Computed values

When monoclinic GaO$_9$P$_3$ [#9] is calculated with PBE, the theoretical E$_g$ is 4.81 eV.
When the (100) face of rutile-type O$_2$Si (film 10.6 angstroms in thickness) is calculated with PBE0@PBE, the theoretical E$_g$ is 7.27 eV. Measurements on bulk O2Si (P42/mnm) find an optical gap of 8.75 eV (single crystal, 290 K, optical absorption threshold).
When AuYS2 [P3m1] is calculated with HSE06, the theoretical E$_g$ is 0.89 eV.
We ran optB88-vdW on a sheet of rhombohedral AsCaTe$_3$ [#148] (layer count 3) and found that its theoretical E$_g$ is 0.59 eV.
We ran HSE06@PBE on the (100) face of orthorhombic O$_5$Ta$_2$ [#59] (film 3.8 angstroms in thickness) and found that its theoretical E$_g$ is 4.83 eV. As measured, bulk O5Ta2 (phase not stated) has a band gap of 3.85 eV (crystalline).
We ran r2SCAN on the (11-20) face of rhombohedral NaNdS$_2$ [#166] (film 4.1 angstroms in thickness) and found that its theoretical E$_g$ is 1.65 eV.
When In2AlGaO6 [Cm] is calculated with PBE, the theoretical E$_g$ is 1.18 eV.
We ran PBEsol on the (110) face of cubic Ra [#229] (film 14.3 angstroms in thickness) and found that its theoretical E$_g$ is 0.00 eV.
We ran PBE+D3(BJ) on a sheet of InAlS3 [Cm] (1 layer) and found that its theoretical E$_g$ is 1.33 eV.
We ran r²SCAN+D3(BJ)-ATM on BaZrO3 [I4/mcm] and found that its theoretical E$_g$ is 3.76 eV. Measurements on BaZrO3 (perovskite, Pm-3m) find a band gap of 5.0 eV (powder, optical spectroscopy).
We ran PBEsol on a sheet of Ge2P2Te [P-3m1] (1 layer) and found that its theoretical E$_g$ is 0.00 eV.
When the (11-20) surface of Ga3PAs2 [P3m1] (7.9 Å film) is calculated with PBEsol, the theoretical E$_g$ is 0.97 eV.
We ran vdW-DF-cx on the (001) surface of AgAl3 [C2/m] (5.0 Å film) and found that its theoretical E$_g$ is 0.00 eV.
When the (110) face of cubic Cu$_2$Ni [#225] (film 11.4 angstroms in thickness) is calculated with PBE, the theoretical E$_g$ is 0.00 eV.
We ran HSE06 on BaAg2TiS4 [I222] and found that its theoretical E$_g$ is 1.26 eV.
When a (101) film of LiMgN (approx. thickness 12 Å, K instead of the outermost Li) is calculated with PBEsol (remark: doubtful: the gap is so narrow that the bands may be crossed or inverted), the theoretical E$_g$ is 0.03 eV.
When wulfenite (MoO$_4$Pb) [#88] is calculated with HSE06, the theoretical E$_g$ is 3.62 eV.
When the (010) face of monoclinic AlGaLi$_2$O$_4$ [#12] (film 5.7 angstroms in thickness) is calculated with PBEsol, the theoretical E$_g$ is 3.11 eV.
When a (110) film of InP (approximately 8 Å thick) is calculated with PBE0@PBE, the theoretical E$_g$ is 2.65 eV.
When the (110) face of cubic CTi (film 6.1 angstroms in thickness) is calculated with PBEsol, the theoretical E$_g$ is 0.00 eV.
We ran LDA on the (100) face of rutile-type CrO$_2$ (film 4.4 angstroms in thickness) and found that its theoretical E$_g$ is 0.00 eV.
When the (100) face of tetragonal NbP [#109] (film 10.0 angstroms in thickness) is calculated with HSE06 (remark: doubtful: the step to a band edge, which was taken from another method's bands, may not hold here), the theoretical E$_g$ is 0.18 eV. In experiments on bulk NbP (I41md), the band gap is 0 eV (a metal, no gap).
When the (100) face of orthorhombic ORb [#71] (film 8.3 angstroms in thickness) is calculated with WC, the theoretical E$_g$ is 1.00 eV.
When a sheet of monoclinic Ga$_6$S$_2$Se$_3$Te [#8] (layer count 3) is calculated with LDA, the theoretical E$_g$ is 1.02 eV.
We ran HSE06 on monoclinic HfO$_9$Pb$_3$TiZr [#6] (remark: doubtful: the k-points may have missed a band edge, or a crossing of bands) and found that its theoretical E$_g$ is 3.84 eV.
We ran LDA on the (111) surface of diamond-cubic Ge [Fd-3m] (19.5 Å film, hydrogen-capped) and found that its theoretical E$_g$ is 0.25 eV.
We ran PW91 on the (100) face of orthorhombic AgAu$_2$CuSn$_2$ [#71] (film 6.1 angstroms in thickness) and found that its theoretical E$_g$ is 0.00 eV.
When the (001) face of monoclinic GeNi$_2$Si [#4] (film 9.4 angstroms in thickness) is calculated with PBE, the theoretical E$_g$ is 0.00 eV.
When orthorhombic ClK$_2$PPb [#65] is calculated with PBE+D3, the theoretical E$_g$ is 0.00 eV.
We ran WC on LiAu3 [Fmmm] and found that its theoretical E$_g$ is 0.00 eV.
When the (001) surface of TiB [Pnma] (6.8 Å film) is calculated with PBEsol, the theoretical E$_g$ is 0.00 eV. Experimentally, bulk TiB (Pnma) has a band gap of 0 eV (a metal, no gap).
We ran HSE06@PBE on ZnInAlO4 [Imma] and found that its theoretical E$_g$ is 3.83 eV.